Calculated properties

RaAcPtAu3 in P3m1 by PBEsol -> Allen–Dynes logarithmic average frequency 4.8 meV, intrinsic London penetration depth 62 nm, ξ<sub>0</sub> (clean limit) 5450 nm, λ × mean-squared phonon energy 19 meV²
GaAs (gallium monoarsenide) by r2SCAN -> net magnetization 0.00 μB/atom
K<sub>3</sub>Ba<sub>3</sub>AsP<sub>2</sub> in Cmcm by r²SCAN+rVV10 -> static relative permittivity 20.8
AgPbO<sub>2</sub> in R-3m by r2SCAN -> theoretical density 9.75 g cm⁻³, energy relative to the most stable decomposition products 213 meV per atom, cohesion energy 3.41 eV atom⁻¹, electronic DOS g(E<sub>F</sub>) 0.46 per eV per atom
LiLuZnN<sub>2</sub> in P3m1 by r2SCAN -> V/N 11.0 Å^3/atom
cubic indium digermanate by DD-r²SCANH with spin-orbit coupling -> computed energy band gap 4.08 eV [experiment: In2Ge2O7 (C2/m): band gap = 4.43 eV]
CaBeAl3 in I4mm by PBEsol -> ρ(300 K) 9.3 micro-ohm cm
KBe<sub>2</sub>F<sub>5</sub> in P321 by r²SCAN+rVV10 -> net magnetization 0.00 μB/atom
CdZnGe<sub>2</sub>O<sub>6</sub> in Pbca by r2SCAN -> net magnetization 0.00 μB/atom
KNaO in P4/nmm by r²SCAN, of the electrons alone, at long wavelengths -> RI 1.705, birefringence 0.029
Rb<sub>2</sub>Cu<sub>2</sub>ZrTe<sub>4</sub> in P4<sub>2</sub>/mcm, temperature: 300 by Boltzmann equation in PET-MAD, on a structure that the potential relaxed and DFT didn't -> average κ<sub>L</sub> at room temperature (MLIP, BTE) 1.03 W m⁻¹ K⁻¹, largest eigenvalue of the κ<sub>l</sub> tensor at room temperature (MLIP + BTE) 1.23 W m⁻¹ K⁻¹, lowest principal lattice thermal conductivity (LTC) at room temperature from a phonon BTE calculation with a machine learning potential (MLP) 0.63 W m⁻¹ K⁻¹, ratio of maximum to minimum directional lattice thermal conductivity at room temperature from the Boltzmann transport equation with a machine learning interatomic potential 1.95, isotropic average of κ<sub>l</sub> at room temperature in the absence of isotopic disorder (MLFF-based Boltzmann transport calculation) 1.04 W m⁻¹ K⁻¹, average phonon broadening relative to mode frequency at room temperature from the BTE with a machine-learning force field 3.0 %
CsBi<sub>3</sub>S<sub>5</sub> in Pnma by HSE06 -> computed energy band gap 1.99 eV
Rb2TiOCl4 in P4mm by r²SCAN, of the electrons alone, at long wavelengths -> birefringence 0.028, RI 1.657
ilmenite-type magnesium metastannate by HSE06 -> formation energy -2.13 eV atom⁻¹
BaTiO<sub>3</sub> (barium metatitanate) in C222<sub>1</sub> by r2SCAN -> static relative permittivity 129.0 [experiment: BaTiO3 (P4mm): static permittivity = 1700 (ceramic, 298 K)]
Be2(BO3)F in R32 by r2SCAN -> V/N 10.1 Å^3/atom [experiment: Be2(BO3)F (C2/c): volume = 10.13 Å³/atom (diffraction)]